DFT results

## monoclinic Bi$_4$PO$_4$Cl in No. 12
GGA-PBE results
minimum nearest-neighbour distance: 2.211 Å

## cubic yttrium trifluoride in No. 221
GGA-PBE results
static dielectric constant κ: 6.4
experimental value: YF3 (Pnma): static permittivity = 15.8 (along c, 295 K, polarized infrared reflectance)

## HgIn2 in I4/mmm, (100) surface, 5.1 Å film
GGA-PBEsol results
surface energy: 0.53 J m⁻²

## AlB2N2P in Imm2, (100) surface, 6.4 Å film
GGA-PBEsol results
calculated E$_g$: 0.00 eV